Simulation summary

Q: What does vdW-DF give for the (11-20) surface of MgCdS2 (R3m) (8.1 Å thick film)?
A: The electron affinity is 3.6 eV.

Q: What does PET-OMAD-S (machine-learned potential) give for a neutral Au vacancy (next to 2 Ag and 10 Au) in AgAu7 (Fm-3m) (32-atom host supercell, Ag-rich regime)?
A: The E_f is 0.7 eV.

Q: What does DFT (PBE) give for BiSi2TaO8 (I-4m2) (remark: without LO-TO splitting)?
A: The maximum zone-center phonon frequency (no LO-TO splitting) is 1020 cm^-1.

Q: What does DFT (PBEsol) give for Pt4Si3Ge (Pm)?
A: The mass density is 12.78 g/cm3, the average nearest-neighbour interatomic distance is 2.431 Å, the lattice constant a is 5.628 Å, the unit-cell parameter b is 3.623 Å, the length of lattice vector c is 5.971 Å and the β angle of the conventional unit cell is 90.17 deg.

Task: estimate the DFT (PBEsol) result for 3C-AlN.
Answer: isotropic shear modulus μ (Hill approximation) 118.8 GPa, E_Hill 297.7 GPa, elastic stiffness coefficient c11 286.3 GPa, elastic stiffness coefficient c12 157.5 GPa, elastic stiffness coefficient c44 179.0 GPa and Poisson's ratio (Voigt–Reuss–Hill average) 0.253
As measured, AlN (P63mc) has a shear modulus of 127 GPa (ceramic), a Young's modulus of 340 GPa (98% AlN ceramic) and a Poisson's ratio of 0.237 (ceramic, sintered, 4-6 um grains, 1-2% voids).

Q: What does MACE-MPA-0 (machine-learned potential) give for Mg3Zn3S2Se3Te (Pm)?
A: The K0 is 49 GPa.

Task: estimate the DFT (PBE) result for Pt2SiGe (Pmc21) (remark: doubtful: it includes the strain energy of another functional's geometry).
Answer: formation enthalpy -0.5 eV per atom

Task: estimate the r2SCAN meta-GGA result for the (11-20) surface of PbCdSSe (R3m) (6.1 Å film).
Answer: VBM depth below vacuum 5.2 eV

Task: estimate the WC result for the (11-20) surface of GeSiCSn (R3m) (5.6 Å thick film).
Answer: calculated band gap 0.0 eV

Task: estimate the MACE-MPA-0+D3(BJ) (machine-learned potential) result for ScAlN2 (P4/mmm).
Answer: formation enthalpy -1.6 eV per atom

Q: What does DFT-LDA give for a P-for-Te substitution (3-fold site) in PbSb2Te4 (R-3m) (1 of 16 replaced)?
A: The substitution energy E_sub is 0.9 eV.

Q: What does DFT (PBE) give for Ti3NbSi8 (Cm)?
A: The density of states N(E) averaged over approximately EF ± 0.4 eV is 0.351 states/eV per atom.

Q: What does PET-OMAD-S (machine-learned potential) give for GeSb (P63/mmc)?
A: The volume is 24 A^3/atom.

Q: What does DFT (PBE) give for the (100) surface of Si2CGe (Pmn21) (10.1 Å thick film)?
A: The calculated band gap is 0.3 eV.

Q: What does DFT (PBEsol) give for the (100) surface of Ni2GeSi (Pmn21) (8.4 Å thick film)?
A: The γ_surf is 1.9 J/m2.

Task: estimate the rev-vdW-DF2 result for a sheet of r-BN (R3m) (5 layers) (remark: doubtful).
Answer: electron affinity 1.6 eV
In experiments on BN (cubic, F-43m), the electron affinity is -0.3 eV.

Q: What does DFT (PBE) give for a N-for-O substitution (site 2 of 2) in ZnSnO3 (R32) (1 of 24 replaced)?
A: The total spin moment ms of the cell is 0.999 μ_B.

Q: What does r2SCAN meta-GGA give for the (11-20) surface of InGa2As2Sb (P3m1) (4.3 Å thick film)?
A: The calculated band gap is 1.7 eV.

Task: estimate the DFT (PBEsol) result for the (110) surface of HfGeTe4 (Cmc21) (7.7 Å thick film).
Answer: calculated band gap 0.6 eV
In the lab, bulk HfGeTe4 (Cmc21) shows a band gap of 0.6 eV (UV-vis-NIR absorption).

Q: What does PBEsol+D3(BJ) give for the (111) surface of cuprite Cu2O (4.9 Å thick film)?
A: The electron affinity is 4.5 eV.
As measured, Cu2O (cuprite, Pn-3m) has an electron affinity of 3.1 eV (300 K, approximate value).

Task: estimate the DFT (PBEsol) result for a Ge-for-Si substitution (9-fold site) in BaMg4Si3 (P4/mmm) (Ge doping level: 8.33%).
Answer: lattice constant a 4.582 Å, length of lattice vector c 8.541 Å, mean separation between the doped site and its nearest neighbour (NN) 2.467 Å and per-atom volume change ΔV/V0 0.263 %

Q: What does DFT (PBEsol) give for the (11-20) surface of CaAl2Si2 (P-3m1) (4.1 Å thick film)?
A: The electron affinity is 3.7 eV.

Q: What does PET-OMat-S (machine-learned potential) give for Ca3SnH2 (Cmcm)?
A: The formation enthalpy is -0.6 eV per atom.

Q: What does DFT (PBEsol) give for the (11-20) surface of In3GaAlP5 (R3m) (6.1 Å thick film)?
A: The γ_surf is 0.8 J/m2.